compound; symmetry; system; method; remark; result; lab value
In₃SeS; P2/m, monoclinic; -; GGA-PBEsol; -; lowest zone-center optical phonon frequency (negative if imaginary) 43.07 cm⁻¹; -
Mg₃Pd₆Ag₂Au; C2/m, monoclinic; -; HSE06; -; ΔE_f -0.60 eV per atom; -
Sc₂SeTe; R-3m, rhombohedral; -; HISS; -; lowest zone-center optical phonon frequency (negative if imaginary) 118.2 cm⁻¹; -
SrCu2Sn; R-3m; -; N12; -; calculated bandgap 0.00 eV; -
TaW₄Mo; P-3m1, trigonal; -; GGA-PBEsol; doubtful; ω_p (basal plane) 7.291 eV; -
Zr2Sn2PtS10; P-3m1; -; rVV10; -; atomic volume 22.5 Å^3/atom; -
CsNaSe; P4₂/mmc, tetragonal; -; r²SCAN; -; atomic volume 41.1 Å^3/atom; CsNaSe (P4/nmm): volume 33.56 Å³/atom (diffraction)
TiMo₂Sn; Ama2, orthorhombic; -; SevenNet-0 (machine-learned potential); -; lowest zone-center optical phonon frequency (negative if imaginary) 83.21 cm⁻¹; -
ScZn₂BiO₆; R3, rhombohedral; -; GGA-PBEsol; doubtful; orientationally averaged effective hole mass (harmonic average) 3.216 mₑ; -
Ga₄B₂As₃Sb₃; P3m1, trigonal; +1% equibiaxial strain in (0001); MACE-MPA-0 (machine-learned potential); -; "strain-induced change in total energy 1.318 meV atom⁻¹; mean in-plane stress (negative in compression) 0.923 GPa"; -
Ga₄AlN₅; R3m, rhombohedral; -; r2SCAN+D3(BJ); -; atomic volume 11.1 Å^3/atom; -
GaAl₂BN₄; I-4, tetragonal; -; TM; -; atomic volume 9.4 Å^3/atom; -